First-principles data

compound	symmetry	system	method	remark	result	measured
chromium germanium telluride	-	freestanding sheet, biaxial in-plane strain ε = +1.2%	LDA	-	electron affinity 4.9 eV	-
rock-salt lead selenide	-	(001)-plane biaxial strain: +1%	PBEsol	-	volume 30 Å³/atom	unstrained PbSe (Fm-3m): volume 28.67 Å³/atom (298 K, diffraction)
CuZnAlAs2 (copper zinc aluminum arsenide)	Pmmm	-	PBE	-	volume 20 Å³/atom	-
ordered Hf0.75Zr0.25O2	P-42m	(001)-plane biaxial strain: +1%	PBEsol	-	energy relative to the unstrained cell 3.738 meV/atom; mean in-plane stress, positive in tension 5.831 GPa	-
BeTeO4	I-4	-	HSE06@PBE	-	calculated band gap 4.7 eV	-
ordered KCl0.5Br0.5	R-3m	(0001)-plane biaxial strain: +2.25%	PBEsol	-	lattice constant a 4.605 Å; lattice constant c 21.56 Å; density 2.435 g/cm³; mean distance to the nearest neighbour 3.185 Å; shortest distance from Br to its first shell of neighbours 3.259 Å; longest distance from Br to its first shell of neighbours 3.259 Å	-
ordered Sn0.5Ge0.5Se0.5Te0.5	Pmm2	(001)-plane biaxial strain: +0.75%	PBEsol	-	lattice constant a 4.184 Å; lattice constant b 5.955 Å; lattice constant c 4.429 Å; density 5.987 g/cm³; mean distance to the nearest neighbour 2.830 Å; shortest distance from Te to its first shell of neighbours 2.992 Å	-
ordered Cd0.5Zn0.5O	P4/mmm	external pressure of 6 GPa	rev-vdW-DF2	-	calculated band gap 0.0 eV	-
MgSn3O4	-	sheet	HSE06	-	calculated band gap 3.5 eV	-
CaYAsS	P4/mmm	-	PBEsol	-	density of states within about 0.2 eV of the Fermi level 0.040 states/eV per atom; shear modulus (Hill average) 49.19 GPa; Young's modulus (Hill average) 120.1 GPa; elastic constant C11 132.2 GPa; elastic constant C12 63.02 GPa; elastic constant C13 23.08 GPa	-
lithium perrhenate	Fd-3m	-	PBEsol0	-	calculated band gap 6.3 eV	-
InGa6AlN8	Pm	+0.5% biaxial strain in the (010) plane	PET-OMat-S (machine-learned potential)	-	energy relative to the unstrained cell 0.634 meV/atom; mean in-plane stress, positive in tension 1.693 GPa	-
SnWO5	Pm	+2.25% biaxial strain in the (010) plane	rSCAN	-	calculated smallest direct gap 2.189 eV	-
ordered Sn0.375Si0.625	P-43m	-	PET-OMat-S (machine-learned potential)	without LO-TO splitting	top optical phonon 411 cm-1	-
SiCO4	Cmmm	-	LDA	-	mean electron mass 0.54 m_e	-
Mg7SeTe6	R-3m	-1.2% biaxial strain in the (0001) plane	PBE	-	volume 25 Å³/atom	-
ordered InGa0.5Al0.5S3	P-6m2	external pressure of 1 GPa	PBEsol	-	lattice constant a 3.945 Å; lattice constant c 15.21 Å; density 4.200 g/cm³; mean distance to the nearest neighbour 2.423 Å; shortest distance from In to its first shell of neighbours 2.641 Å; longest distance from In to its first shell of neighbours 2.647 Å	-
ordered As2S2Te0.5Se0.5	Imm2	+3% uniaxial strain parallel to [100]	r²SCAN+D3(BJ)	-	energy relative to the unstrained cell 5.208 meV/atom; uniaxial stress, positive in tension 1.942 GPa	-
intermetallic Ag6InPb	P4/mmm	-	PET-OMAD-S (machine-learned potential)	-	energy of formation 0.0 eV/atom	-
indium monoselenide	-	freestanding sheet	r²SCAN+D4	-	ionization energy 6.2 eV	-
Cd3Al2SiO8	Cm	-	r2SCAN	-	hole mass (harmonic mean over directions) 3.972 m_e	-
LiPtF6	R-3	-0.5% uniaxial strain along [0001]	AM05	-	volume 12 Å³/atom	-
Pb2SnTiO6 (lead tin titanium oxide)	P4mm	-	MACE-MPA-0 (machine-learned potential)	-	energy relative to the P4/mmm structure -25.31 meV/atom	-
ordered Ge0.5Si0.5O2	Cmmm	-1% uniaxial strain parallel to [100]	PET-OMat-S+D3(BJ) (machine-learned potential)	-	energy relative to the unstrained cell 1.297 meV/atom; uniaxial stress, positive in tension -4.850 GPa	-
SnGePb	Imm2	-	r2SCAN	-	density 6.681 g/cm³; mean distance to the nearest neighbour 2.718 Å; lattice constant a 4.544 Å; lattice constant b 13.58 Å; lattice constant c 6.421 Å; mean distance from the Pb site to its 4 nearest neighbours 2.798 Å	-
Hg4TeSe3	P-43m	-	PBEsol+D3	-	energy of formation -0.2 eV/atom	-
ErFe2Co2B (erbium iron cobalt boride)	Cmm2	-	PBE	-	lattice constant a 5.050 Å; lattice constant b 8.576 Å; lattice constant c 6.938 Å	-
intermetallic HgLi3	I4/mmm	-	r2SCAN	-	density 5.450 g/cm³; mean distance to the nearest neighbour 2.798 Å; lattice constant a 4.568 Å; lattice constant c 6.467 Å; mean distance from the Li site to its 14 nearest neighbours 2.984 Å	-
Sc2BN3	P-3m1	-	PW91	doubtful: the cell is unstable against strain in DFT	elastic constant C11 134.8 GPa; elastic constant C12 408.9 GPa; elastic constant C13 109.5 GPa; elastic constant C33 461.4 GPa; elastic constant C44 -37.03 GPa	-
YScIn2N4 (yttrium scandium indium nitride)	Cm	shear strain of +3% between the [001] and [010] directions	r2SCAN	-	mean electron mass 0.18 m_e	-
intermetallic MnFe3	P4/mmm	(100)-plane biaxial strain: +3%	optB88-vdW	-	density of states within about 0.2 eV of the Fermi level 1.018 states/eV per atom; mean Fermi velocity 2.599 10⁵ m/s; spin polarisation near the Fermi level 36.72 %; largest spin moment on one atom 2.292 μB	-
PtPdSe4 (platinum palladium selenide)	P21/c	external pressure of 1 GPa	rev-vdW-DF2	-	lattice constant a 5.871 Å; lattice constant b 5.959 Å; lattice constant c 7.170 Å; density 8.174 g/cm³; mean distance to the nearest neighbour 2.459 Å; shortest distance from Se to its first shell of neighbours 2.447 Å	-